Calculated properties

PBE gives a two-dimensional (2D) nanosheet of WMoO6 (strained +0.75% along both in-plane axes) a calculated VBM–CBM gap of 1.50 eV.

GLLB-SC predicts that Ge3Si3N8 (space group No. 166) (+1.5% equibiaxial strain in (0001)) has a calculated VBM–CBM gap of 3.26 eV.

PBE gives InGaAlP3 (space group No. 44) (+1.5% equibiaxial strain in (001)) a calculated VBM–CBM gap of 1.28 eV.

r2SCANh gives Sr3CaSe4 (space group No. 65) (-0.8% equibiaxial strain in (001)) a calculated VBM–CBM gap of 3.16 eV.

PBE0@PBE predicts that AgGaSeS (space group I212121) (-3% biaxial strain in the (001) plane) has a calculated VBM–CBM gap of 2.52 eV. Experimentally, AgGaSeS (alloy, I-42d) has a band gap of 2.33 eV (nanostructure, UV-vis absorption edge extrapolation).

PBE+D3(BJ) gives Hf2ZrTiS8 (space group No. 10) a calculated VBM–CBM gap of 0.33 eV.

GW (G0W0 from PBE) predicts that GaAl3O6 (space group R3) has a calculated VBM–CBM gap of 7.36 eV. Experimentally, GaAl3O6 (alloy, R-3c) has a band gap of 7.88 eV (film, XPS energy-loss onset).

PBE predicts that a two-dimensional (2D) nanosheet of InGaSe2 (strained +0.75% along both in-plane axes) has a calculated VBM–CBM gap of 1.23 eV.